Computed values

crystal, symmetry, case, experimental value, method, result
Ga₂Ir₃Mn, P-3m1, (10-12) face, -, r²SCAN, E_vac − E_F 4.98 eV
HfSc₃H₈, Cmmm, (010) face, -, r²SCAN, surface energy per unit area 1.42 J/m^2
ZnCr₅N₂, C2/m, -, -, r²SCAN, ΔE_f -0.35 eV per atom
Fe₇BF₂₄, P1, -, -, the RPA on the spins' coupling (on r2SCAN+U's orbitals), E_AFM − E_FM (RPA) -86 meV per magnetic atom
Al₆CrTi₁₁N₆, P31m, "double counting: fixed, bands: r2scan, kelvin: 600", -, "r2SCAN+DMFT at 600 K with a fixed double counting, paramagnetic", "DMFT spectral gap in the paramagnetic state 0.0 eV; DMFT mass renormalization 1.28; linear specific-heat coefficient γ (DMFT, per f.u.) 35.5 mJ/(mol K²); DMFT long-time local moment along one axis in the paramagnetic state, maximum over sites 0.84 μ_B; largest equal-time local moment along one axis in DMFT 2.21 μ_B"
Ta₅Ge, I-4, -, -, r²SCAN, net magnetization 0.00 μB/atom
BaP₃, C2/m, -, -, diffusion Monte Carlo on cohesion (with LDA's fixed nodes), DMC atomization energy per atom 3.69 eV per atom
Ni₅La₁₂Ca₃N₁₅, P2, (30-1) face, -, r²SCAN, E_vac − E_F 2.32 eV
As₂TeS₂, Cmc2₁, start: r²SCAN, -, GW (G0W0@r2SCAN), calculated electronic band gap 1.77 eV
MgMnGeTe3, Pmn21, -, -, r2SCAN+rVV10, bulk modulus B_0 30 GPa
V₂LaNaO₆, Fm-3m, "double counting: following, bands: r2scan, kelvin: 600", -, r2SCAN+DMFT at 600 K, magnetic-ion contribution to the states at the poorer edge of the DMFT gap (0 if there is no gap or a wide band sets it) 0.00 %
Ni₂CoGe₂, Pmma, -, -, r²SCAN, net magnetization 0.00 μB/atom
LiMgVO4, Cmcm, -, "band gap 3.43 eV (powder, UV-Vis diffuse reflectance)", HSE06, calculated E_g (direct) 5.20 eV
RuSc₂FeTe₆, Pmn2₁, -, -, r2SCAN+rVV10, "maximum local moment m_max 3.21 μ_B; net magnetization 0.00 T; abs(P(E_F)) 0.00 %; lowest energy among non-FM spin configurations, referenced to FM -43 meV per magnetic atom"
Mn2Fe2AlB4, Immm, -, -, PBEsol, "maximum local moment m_max 1.47 μ_B; net magnetization 0.80 T; abs(P(E_F)) 2 %; lowest energy among non-FM spin configurations, referenced to FM 15 meV per magnetic atom"
InPtY, Pnma, (110) face, -, r²SCAN, E_vac − E_F 3.74 eV
Mo₄Si, R32, -, -, r²SCAN, mass density 9.22 g/cm³; energy above the convex hull of competing phases 35 meV per atom; atomisation energy per atom 5.67 eV per atom; N(E_F) 0.51 per eV per atom
LaBiSbO6, P21/c, -, -, r2SCAN+rVV10, net magnetization 0.00 μB/atom
VRhS₄, P1, -, -, r2SCAN+rVV10, ΔE_f -0.79 eV per atom
Ni2ZrRuCl12, P312, -, -, r2SCAN+U+rVV10, volume per atom 23.2 A^3/atom
hohmannite (Fe2O(SO4)2·8H2O), P-1, -, -, r2SCAN+U+rVV10, ΔE_f -1.28 eV per atom
NiBe₄O₅, Pmn2₁, -, -, r²SCAN, "maximum local moment m_max 1.56 μ_B; net magnetization 0.00 T; lowest energy among non-FM spin configurations, referenced to FM -24 meV per magnetic atom"
GaNiS₂, P-3m1, -, -, rev-vdW-DF2, volume per atom 18.3 A^3/atom
AlFe₄GeO₈, P2₁, (101) face, -, r²SCAN, surface energy per unit area 1.42 J/m^2